formula; space group; case; functional; remark; result; experiment
NdRh2Al10; Cmcm; -; DFT (r2SCAN); -; "intermediate principal plasma energy normalized to the largest 0.89; solar absorptance α_s (flat surface) 39 %; T_vis (daylight, 10 nm thick film) 14 %; −Re(ε)/Im(ε) at a wavelength of 532 nm 0.11; power reflection coefficient at 532 nm 60 %; reflectance contrast between polarisations at 532 nm 4 points"; -
Ti3W2; P42/mnm; -; r2SCAN+rVV10; -; mean atomic volume 16 A^3/atom; -
(100) BaY2MgO5 surface; Pnma; -; DFT (r2SCAN); -; ionization energy 4.8 eV; -
Mg2SnGeP4; I-4; -; TASK; -; calculated smallest vertical gap minus fundamental gap at the TASK level 0.23 eV; -
SiS; Cmc21; -; r2SCAN+D4; -; total magnetic moment per atom 0.0 μB/atom; -
Ca2GeO4; Pnma; -; hybrid DFT (HSE06); -; total magnetic moment per atom 0.0 μB/atom; -
La4As3Se; Cmmm; -; phonons alone in r2SCAN, at 300 K; -; "r2SCAN electron mean free path at 300 K, including any spin-orbit correction 12.9 nm; phonon contribution to the electrical resistivity at 300 K at the r2SCAN level, with any spin-orbit coupling (SOC) correction included 24.22 uOhm cm"; -
CaLaAlO4; I4mm; -; r2SCAN with the gap of HSE06, with independent particles; -; "largest principal refractive index in the long-wavelength limit 1.95; WDD single-effective-oscillator energy E_o 10.7 eV"; -
HgBiSb; R3m; -; r2SCAN+rVV10; with spin-orbit coupling; energy relative to competing phases 95 meV/atom; -
NaBeSb; P63/mmc; -; DFT (r2SCAN); -; bulk modulus B 37 GPa; -
ZnAl2Se4; I-4; (100) surface; r2SCAN+rVV10; -; γ_surf 0.7 J m-2; -
(130) BaSbO2Cl surface; Cmcm; -; DFT (r2SCAN); -; γ_surf 0.3 J m-2; -
Hf3Zn5; Cmmm; -; r2SCAN+rVV10; -; "Drude plasma frequency for E ∥ a 3.65 eV; plasma frequency ω_p along b 4.00 eV; unscreened plasma frequency along c 3.26 eV; plasma frequency maximized over polarization directions 4.00 eV"; -
PdTeI; P42/mmc; -; r2SCAN+rVV10; -; bulk modulus B 32 GPa; -
Tl4Mg3F10; I4/mmm; -; HSE06+D3; -; total magnetic moment per atom 0.0 μB/atom; -
CaTm2Te4; P2/m; -; hybrid DFT (HSE06); 4f levels left out; calculated smallest direct band-gap energy E_g,dir 1.28 eV; -
Tb2(CN2)3; C2/m; -; rev-vdW-DF2; -; E_f -0.9 eV per atom; -
K2SrTi10O22; Cm; (201) surface; DFT (r2SCAN); -; γ_surf 0.9 J m-2; -
(110) V3O7 surface; I4/mmm; -; DFT (r2SCAN); -; γ_surf 0.4 J m-2; -
HgWN2; P63/mmc; -; DFT (r2SCAN); -; E_f -0.1 eV per atom; -
Ca4Pd3; C2/c; without spin polarization; DFT (r2SCAN); -; "calculated density 4.46 g/cm3; energy of cohesion 3.58 eV per atom; density of states at the Fermi level 0.457 per eV per atom"; -
BiSb2Se3; P-3m1; -; r2SCAN+rVV10; -; "lowest zone-center optical phonon frequency 16 cm⁻¹; highest Γ-point phonon frequency without LO–TO splitting 198 cm⁻¹"; -
Na2SO3; P-3; -; r2SCAN+U+rVV10; -; mean atomic volume 13 A^3/atom; volume 13.10 Å³/atom (diffraction)
FeSi-type RuSi; P213; -; TASK; -; calculated smallest vertical gap minus fundamental gap at the TASK level 0.11 eV; -
CaZn2N2; P-3m1; -; hybrid DFT (HSE06); -; calculated smallest direct band-gap energy E_g,dir 1.89 eV; band gap 1.98 eV (trigonal, isostructural to CaMg2N2, ceramic, 10 K, photoluminescence)
spinel ZnIn2O4; Fd-3m; -; r2SCANh; -; "calculated smallest direct band-gap energy E_g,dir 2.82 eV; calculated density 6.77 g/cm3; energy relative to competing phases 32 meV/atom"; -
Tl2HfTe3; P21/m; -; r2SCAN+rVV10; -; mean atomic volume 33 A^3/atom; -
ZnInGaS4; I-4; -; at 0 K, r2SCAN; -; "max. clamped EO coefficient r_ij 3.45 pm/V; max. n³r^S/ε (ε parallel to the field) 4.98 pm/V; clamped n³r along the optimal direction 43.7 pm/V"; -
(100) Ti2Pd2Au surface; Cmcm; -; DFT-PBEsol; -; E_vac − E_F 5.0 eV; -
LaTi4Se8; R-3m; -; r2SCAN, Reuss's bound at 300 K; -; B_R (300 K, r2SCAN) 41.9 GPa; -
La2Si3O9; P63/m; -; the Bethe-Salpeter equation for an X-ray absorption spectrum (on r2SCAN's bands); at one of O's 2 sites; BSE-calculated cross-section σ at the first peak of the oxygen K-edge NEXAFS spectrum 1.08 Mb; -
Bi4Te5S; Cm; -; r2SCAN+rVV10; with spin-orbit coupling; energy relative to competing phases 31 meV/atom; -